First-principles data

crystal  space group  measured  functional  volume [Å³ per atom]
Al2 B2 Co5 Ga1  #127  -  r2SCAN  10
ordered Cs₀.₂₅Rb₀.₇₅Cl  #65  -  r²SCAN+rVV10  37
C₁₈H₁₈N₆O₁₂  #2  -  r²SCAN+rVV10  10
ordered Mg₁.₅Zn₀.₅Ga  #72  -  r2SCAN  19
Rh4 Zn3 Zr1  #166  -  r2SCAN  14
Ni4GeVO8  I-4m2  -  r²SCAN+U  10
Cr1 Gd1 I6  #5  -  r²SCAN+U+rVV10  39
Cs2 O6 P2 Sr1  #166  -  r2SCAN  18
F7 K1 V1 Zr1  #52  volume 14.17 Å³/atom (diffraction)  r²SCAN+U  14
I3 Ir1 Te6  #167  -  r²SCAN+rVV10  34
Co1 Fe1  #38  Co1 Fe1 (Pm-3m): volume 11.66 Å³/atom (diffraction)  r2SCAN  11
C₆H₄N₂O₅  #19  volume 10.57 Å³/atom (293 K, diffraction)  r²SCAN+rVV10  10
Ac1 Br6 Mg1 Rb1  #163  -  r²SCAN+rVV10  38
Ba1 Fe1 Si1  #63  -  r²SCAN+rVV10  28
Ac1 Ca1 Mo2 O8  #82  -  r²SCAN+U  14
Ta6FeGa  Pm-3  -  r2SCAN  17